Calculated properties

At the r2SCAN level, tetragonal TaNb₂In (P4/mmm, no. 123) shows a tantalum 5d density of states at the Fermi energy per eV per tantalum atom of 0.40, a niobium 4d density of states at the Fermi energy per eV per niobium atom of 0.66, an indium 5s density of states at the Fermi energy per eV per indium atom of 0.007 and an indium 5p density of states at the Fermi energy per eV per indium atom of 0.11.
Experiment gives BS (rhombohedral layered r-BS, R-3m) a band gap of 3.1 eV (powder, 300 K, UV-visible absorption spectroscopy). According to HSE06, trigonal BS (P3̄m1, no. 164) has a computed minimum direct band gap of 4.32 eV and a bandgap calculated with spin–orbit coupling (SOC) of 3.03 eV.